Simulation summary

- Zr6FeTe2 (P-62m, hexagonal): r2SCAN lattice constant a 7.810 Å, lattice constant c 3.606 Å, density 7.484 g/cm³, mean distance to the nearest neighbour 2.808 Å, shortest distance from Zr to its first shell of neighbours 2.591 Å, longest distance from Zr to its first shell of neighbours 3.606 Å [measured: a = 7.752, c = 3.626 Å (single crystal, single-crystal diffraction)]
- GaSc3O6 (R3, rhombohedral): PBEsol theoretical band gap 4.29 eV
- K2TaNbO6 (Pm, monoclinic), biaxial ε∥ = -2.25%, (001) plane: PBEsol strain normal to the (001) plane 2.837 %
- Co2InCu (Cm, monoclinic): PBEsol volume 13.0 Å³/atom
- NbP (niobium phosphide) (P63/mmc, hexagonal): WC (remark: doubtful) mean Fermi velocity 2.954 10⁵ m/s
- CuGaCl4 (C2/m, monoclinic): PBE+D3(BJ) formation energy -0.88 eV/atom
- Ge4TeS3Se4 (P3m1, trigonal): LDA (remark: doubtful: it includes the strain energy of another functional's geometry) formation energy -0.19 eV/atom
- TaWVP3 (Cm, monoclinic): PET-OMAD-S (machine-learned potential) volume 14.2 Å³/atom
- BaSrHfZrO6 (F-43m, cubic): SevenNet-0+D3(BJ) (machine-learned potential) energy relative to the P4/nmm order 3.709 meV/atom
- Li2CuO2 (lithium cuprate) (Imm2, orthorhombic): PBE+D3(BJ) magnetic moment 0.20 μB/atom [measured: Li2CuO2 (Immm): saturation moment per atom 0.198 μB (single crystal, in a saturating field, 1.45 K, pulsed-field magnetization to 60 T)]
- HfN (hafnium nitride) (P63/mmc, hexagonal): LDA (remark: doubtful) volume 11.2 Å³/atom [measured: HfN (Fm-3m): volume 11.53 Å³/atom (diffraction)]
- CdZnIn4O8 (F-43m, cubic), under uniaxial strain of -0.75% in the [001] direction: r2SCAN energy relative to the unstrained cell 0.298 meV/atom, uniaxial stress, positive in tension -0.796 GPa